Computed values

| Crystal | Space group | Case | Method | Remark | Result | observed |
|---|---|---|---|---|---|---|
| MnBi$_{2}$Te$_{4}$ | P-1 | - | LDA | not the ground state | maximum site-projected spin moment 4.031 μ_B | MnBi2Te4 (R-3m): ordered moment = 4.04 μB (for Mn, 10 K, neutron powder diffraction) |
| ZrRuI$_{6}$ | P31m | Y substituting for Zr (YZr), site fraction 1/6 | DD-r2SCANH | doubtful | calculated largest eigenvalue gap in the neighborhood of the Fermi level 1.345 eV | - |
| InGa$_{5}$N$_{2}$As$_{4}$ | Pm | Sb substituting for As (SbAs) (site 3 of 4), site fraction 1/8 | HSE06 | - | calculated electronic gap between occupied and empty levels 0.000 eV | - |
| Hg$_{2}$SeS | P2$_{1}$/m | - | PET-OMat-S+D3(BJ) (machine-learned potential) | - | Hill-averaged shear modulus G$_{H}$ 10.93 GPa; aggregate Young's modulus Y (VRH) 28.14 GPa; maximum zone-centre phonon frequency ω$_{max}$ of the modelled cell 308.5 cm⁻¹; isotropic Poisson ratio (VRH) 0.287 | - |
| FeBi2F8 | C2/m | (001) surface, 8.8 Å film | PBEsol | - | conduction band minimum below the vacuum level 2.72 eV | - |
| Mg$_{4}$IrPtIn$_{2}$ | P-6m2 | (11-20)-oriented surface, 11.5 Å thick film | r2SCAN+SOC | - | near-Fermi-level density of states (DOS, window half-width ≈ 0.2 eV) 0.525 states/eV per atom | - |
| FeGa | R-3m | In substituting for Ga (InGa) (site 1 of 3), site fraction 1/13 | r²SCAN | - | near-Fermi-level density of states (DOS, window half-width ≈ 0.4 eV) 0.465 states/eV per atom; spin polarisation of the electronic states near the Fermi level -61.68 %; total magnetic moment per cell 30.76 μ_B; maximum site-projected spin moment 2.701 μ_B | - |
| YWN$_{3}$ | Pmc2$_{1}$ | (010)-oriented surface, 17.7 Å thick film | TASK | - | IP 4.77 eV | - |
| scrutinyite (PbO$_{2}$) | - | Fe substituting for Pb (FePb), 6.25% Fe doping | r²SCAN | - | unit cell dimension a 5.013 angstrom; b-axis lattice constant 5.935 angstrom; cell parameter along the c axis 5.436 angstrom; ⟨d$_{NN}$⟩ (dopant site, 6-fold coordination) 1.888 angstrom; atomic volume change ΔΩ/Ω$_{0}$ -1.682 % | - |
| NbPt3 | - | (100) film, about 9 Å thick, with Ni for the outermost Pt | WC | - | near-Fermi-level density of states (DOS, window half-width ≈ 0.2 eV) 0.716 states/eV per atom | - |
| Mg$_{2}$ZnSb$_{2}$ | P3m1 | neutral Mg antisite on the Zn site (MgZn), vs. pure elements, 45 atoms/cell | PBEsol | - | formation enthalpy -0.70 eV | - |
| MgZnS$_{2}$ | Pmc2$_{1}$ | - | r2SCAN+D3(BJ) | doubtful: it includes the strain energy of another functional's geometry | ΔE$_{f}$ -1.35 eV/atom | - |
| InGa$_{4}$NAs$_{4}$ | R3m | - | HISS | - | calculated minimum direct band gap 0.210 eV | - |
| HfNb$_{2}$VC$_{4}$ | I4/mmm | (100)-oriented surface, 4.4 Å thick film | r2SCAN+SOC | - | near-Fermi-level density of states (DOS, window half-width ≈ 0.2 eV) 0.405 states/eV per atom | - |
| La$_{6}$YAl | P4/mmm | neutral La vacancy (VLa) (next to 8 La and 4 Y), vs. pure elements, 32 atoms/cell | WC | doubtful: it includes the strain energy of another functional's geometry | formation enthalpy 2.07 eV | - |
| Cd2ZnTe3 | Pm | neutral Te vacancy (site 4 of 6), 24-atom cell, from the pure elements | MACE-MPA-0 (machine-learned potential) | - | formation enthalpy 2.54 eV | - |
| GaAlS3 | R32 | Se substituting for S (site 1 of 2), 1 in 24 | revTPSS | - | calculated largest eigenvalue gap in the neighborhood of the Fermi level 1.492 eV; calculated electronic gap between occupied and empty levels 1.492 eV | - |
| VTiTaO6 | P42nm | neutral Ti-on-V antisite, 36-atom cell, from the pure elements | HSE06 | doubtful: it includes the strain energy of another functional's geometry | formation enthalpy -0.48 eV | - |
| Ga$_{8}$Te$_{4}$SeS$_{3}$ | Pm | neutral Ga vacancy (VGa) (site 7 of 8), 32-atom supercell | r2SCAN+D3(BJ) | - | mean radial displacement of the defect's first coordination shell (positive outward) -0.250 angstrom; greatest distance moved by any host atom 1.056 angstrom | - |
| ZrMoCN | P3 | - | r²SCAN | - | unit cell dimension a 5.349 angstrom; cell parameter along the c axis 5.905 angstrom | - |
| InGa4As4Sb | Imm2 | (100) surface, 8.3 Å film | PBEsol+D3 | - | IP 4.71 eV | - |
| LiCeSn$_{2}$ | Cmcm | (001)-oriented surface, 6.8 Å thick film | PBEsol+SOC | - | calculated bandgap 0.00 eV | - |
| Ag$_{4}$Ga$_{4}$Se$_{3}$S$_{5}$ | P1 | - | PBEsol+D3 | doubtful: it includes the strain energy of another functional's geometry | excess enthalpy over a mechanical mixture of Pna21 AgGaS$_{2}$ and Pna21 AgGaSe$_{2}$ 3.152 meV/atom | - |
| Au$_{5}$Ag$_{2}$Cu | I4/mmm | (100)-oriented surface, 8.0 Å thick film | r²SCAN | - | E$_{vac}$ − E$_{F}$ 4.67 eV | - |